Computed values

Ga₄Fe₆Li [R-3m] (biaxial ε∥ = -4.5%, (0001) plane) was studied in PBEsol, where its cell volume per atom equals 12 A^3/atom.

stannite Cu2ZnGeSe4 [I-42m] (at 6 GPa) was studied in LDA, where its cell volume per atom equals 20 A^3/atom. When Cu2ZnGeSe4 (I-42m) at ambient pressure is measured, the volume is 21.73 Å³/atom (diffraction).

Sr2ZrVO6 [P4/mmm] (+1.5% biaxial strain in the (001) plane) was studied in PBE, where its total DOS at the Fermi energy equals 0.261 states/eV per atom, its spin polarisation in the vicinity of the Fermi level equals 100 %, its largest on-site spin moment equals 0.772 μ_B, its total energy per atom referenced to zero strain equals 5.962 meV atom⁻¹ and its avg. in-plane stress (+ = tension) equals 4.811 GPa.

HfO₂ [P4₂/nmc] was studied in SCAN, where its average electron effective mass equals 0.89 m₀.